[SevenNet-0 (machine-learned potential)] LaYCo4P4 [C2/m, No. 12]: incompressibility = 119 GPa
[TPSS] InAlO3 [R32, No. 155] (remark: doubtful): harmonic mean of the directional hole effective masses = 1.820 mₑ
[PET-MAD-S 1.6 (machine-learned potential)] Mg3CdS3Se [Amm2]: lowest Γ-point phonon frequency excluding acoustic modes (imaginary reported as negative) = 52.37 cm^-1
[PW91] Ni: computed bandgap energy = 0.00 eV; vs measured: band gap = 0 eV (a metal, no gap)
[PBE] Ta2Mo3Co3 [Amm2, No. 38], external pressure of 10 GPa: computed bandgap energy = 0.00 eV
[HSEsol] HfWO5 [Pm, No. 6]: computed minimum direct band gap = 1.770 eV
[SCAN] SnBiInSe4, sheet (remark: doubtful): ionization potential = 5.90 eV
[PBEsol] Fe3Co8Pd [P2/m], -2% biaxial strain in the (010) plane: average DOS within approximately ±0.4 eV of the Fermi level = 1.124 states/eV per atom, near-EF spin polarization = -41.53 %, maximum local spin moment = 2.589 μ_B, half-trace of the in-plane stress tensor (compression negative) = -5.605 GPa
[HSE06] rutile SnO2: computed bandgap energy = 3.01 eV; vs measured: band gap = 3.7 eV (n-type)
[LDA] Sc2GaAlN4 [R3m, No. 160], external pressure of 3 GPa: computed minimum direct band gap = 1.301 eV
[LDA] RuIr [R-3m, No. 166]: volume = 13.5 Å³ per atom
[revTPSS] CdCl2, sheet: lowest Γ-point phonon frequency excluding acoustic modes (imaginary reported as negative) = 124.4 cm^-1
[PBEsol] ZrSnTe4, sheet, strained +2% along both in-plane axes (remark: doubtful): average DOS within approximately ±0.2 eV of the Fermi level = 0.380 states/eV per atom
[PBEsol] Ca4GeN4 [P21/c], +1.5% biaxial strain in the (010) plane: total energy per atom referenced to zero strain = 3.999 meV atom⁻¹, half-trace of the in-plane stress tensor (compression negative) = 2.765 GPa
[rSCAN] H4CuO2Cl2 [C2/m, No. 12] (remark: not the ground state): volume = 12.4 Å³ per atom; vs measured: H4CuO2Cl2 (Pmna): volume = 12.48 Å³/atom (diffraction)
[PBEsol] Ga2AlPAs2 [P3m1, No. 156] (remark: doubtful): εs = 13.4
[PBE] Cu4AlVO6 [F222, No. 22]: computed bandgap energy = 0.00 eV
[PBE+U] Cu2InGaO4 [P-3m1, No. 164]: lowest Γ-point phonon frequency excluding acoustic modes (imaginary reported as negative) = 39.60 cm^-1
[LDA] o-HfO2 [Pca21, No. 29], +1.5% equibiaxial strain in (001): total energy per atom referenced to zero strain = 7.426 meV atom⁻¹, half-trace of the in-plane stress tensor (compression negative) = 7.239 GPa
[PBEsol] Zn2SSe [P-4m2, No. 115], -2.4% equibiaxial strain in (001): total energy per atom referenced to zero strain = 6.976 meV atom⁻¹, half-trace of the in-plane stress tensor (compression negative) = -2.206 GPa
[PBEsol] orthorhombic MgGeN2 [Pna21, No. 33], uniaxially strained by +2% along [010]: harmonic mean of the directional hole effective masses = 0.553 mₑ, total energy per atom referenced to zero strain = 2.571 meV atom⁻¹, axial stress under uniaxial loading (tensile positive) = 3.573 GPa
[r2SCAN] Cr6WO12 [R-3]: net magnetic moment μ = 0.95 μ_B/atom
[SevenNet-0 (machine-learned potential)] Zr4RuPt3Si4 [Pm], +3% uniaxial strain along [010]: total energy per atom referenced to zero strain = 3.493 meV atom⁻¹, axial stress under uniaxial loading (tensile positive) = 2.289 GPa
[optB88-vdW] Sr2SnTiO6 [P4/mmm, No. 123]: computed minimum direct band gap = 2.261 eV
[PBE+D3] SnGeN2 [Ima2] (remark: doubtful: the differences between the cells may be largely numerical noise or rounding): me* = 0.27 mₑ
[PBEsol] 21R-SiC [R3m, No. 160]: average DOS within approximately ±0.4 eV of the Fermi level = 0.185 states/eV per atom
[PET-MAD-S 1.6 (machine-learned potential)] Au4N3Cl3 [C2, No. 5]: lowest Γ-point phonon frequency excluding acoustic modes (imaginary reported as negative) = -118.5 cm^-1
[SevenNet-0 (machine-learned potential)] YReRu2Si2 [Cmmm, No. 65], uniaxially strained by +1% along [100]: volume = 16.5 Å³ per atom
[RPBE] antiperovskite Co3InN: average DOS within approximately ±0.2 eV of the Fermi level = 0.556 states/eV per atom, near-EF spin polarization = -46.47 %, maximum local spin moment = 1.008 μ_B
[r2SCANh] DyTaO4 [P2/c], -1% uniaxial strain along [010] (remark: not the ground state): net magnetic moment μ = 0.83 μ_B/atom
[MACE-MPA-0 (machine-learned potential)] Fe2CoNi [I4/mmm, No. 139]: Voigt–Reuss–Hill shear modulus = 54.58 GPa, Hill-averaged Young's modulus = 146.0 GPa, single-crystal elastic constant C11 = 187.7 GPa, single-crystal elastic constant C12 = 107.8 GPa, single-crystal elastic constant C13 = 148.2 GPa, single-crystal elastic constant C33 = 186.8 GPa
[PBE] ZrNiP [P-62m, No. 189]: average DOS within approximately ±0.2 eV of the Fermi level = 0.743 states/eV per atom